First-principles data

ScRbTe2 (No. 166), Bi at the Te position (Bi(Te)), 1 in 14; MACE-MPA-0 (machine-learned potential); substitution energy: 1.99 eV
ordered W0.5Mo0.5S1.5Se0.5 (No. 31), 2D sheet, 1 layer; rVV10; cleavage energy: 0.46 J/m2
ordered GaP0.375As0.625 (No. 3), neutral antisite P on the As sublattice (P(As)) (site 2 of 3), 32-atom cell; HISS; theoretical widest gap near the Fermi level: 2.327 eV; theoretical gap between filled and empty levels: 2.327 eV
1T-HfSe2 (P-3m1), In substituting for Hf, 25% In; DFT (LDA); theoretical gap between filled and empty levels: 0.000 eV
InGaAlAs3 (P3m1), (11-20) surface, 6.2 Å film; DFT-PBEsol; electron affinity: 4.83 eV
L12 Pd3Mn (No. 221), (111) surface plane, 4.4 Å film; DFT-PBEsol (remark: doubtful); density of states within about 0.2 eV of the Fermi level: 0.839 states/eV per atom; spin polarisation near the Fermi level: -6.01 %
Li2B2S5 (No. 63), Sb at the S position (Sb(S)) (site 1 of 3), 1 in 30; DFT-HSE06; theoretical widest gap near the Fermi level: 1.484 eV; theoretical gap between filled and empty levels: 1.462 eV; net spin moment of the cell: 1 μB; largest spin moment on one atom: 0.192 μB
M'-yttrium orthotantalate (No. 13), Ca at the Y position (Ca(Y)), 1 in 4; r2SCAN+D3(BJ)-ATM; theoretical widest gap near the Fermi level: 4.559 eV; theoretical gap between filled and empty levels: 0.000 eV; vs measured: YTaO4 (P2/c): optical gap 5.1 eV (at an unstated temperature, from absorption and luminescence, on a powder)